{"formula": "Al₂SeS", "sg": "P3m1", "xc": "PBE+D3", "theoretical energy gap [eV]": 1.29}
{"formula": "1T-SnSe2", "sg": "P-3m1", "case": "+1.8% shear strain between [1-100] and [0001]", "xc": "GW (G0W0 from PBE)", "theoretical energy gap [eV]": 1.14, "experiment": "unstrained SnSe2 (P-3m1): optical gap = 1.21 eV (300 K, piezoreflectance)"}
{"formula": "Sc₂AlBiO₆", "sg": "R3", "case": "R3 chemical order, 88% hetero-pairs", "xc": "DFT (PBE)", "theoretical energy gap [eV]": 2.51}
{"formula": "Sn₂AsBr", "sg": "Amm2", "case": "ε_[100] = +1.5%, uniaxial", "xc": "rev-vdW-DF2", "theoretical energy gap [eV]": 0.00}
{"formula": "LiTaO₃", "sg": "Amm2", "xc": "DFT (r2SCAN)", "theoretical energy gap [eV]": 3.28, "experiment": "LiTaO3 (R3c): band gap = 4.7 eV"}
{"formula": "Sc₂InAlN₄", "sg": "P2/m", "xc": "rev-vdW-DF2", "theoretical energy gap [eV]": 1.43}
{"formula": "CdI2-type HfS₂", "case": "(0001) biaxial strain, ε = -2%", "xc": "GW (G0W0 from PBE)", "theoretical energy gap [eV]": 1.59, "experiment": "unstrained HfS2 (P-3m1): band gap = 1.96 eV"}
{"formula": "GeSiC₂", "sg": "P6̄m2", "case": "(0001) biaxial strain, ε = +1.5%", "xc": "PBEsol+D3(BJ)", "theoretical energy gap [eV]": 1.11}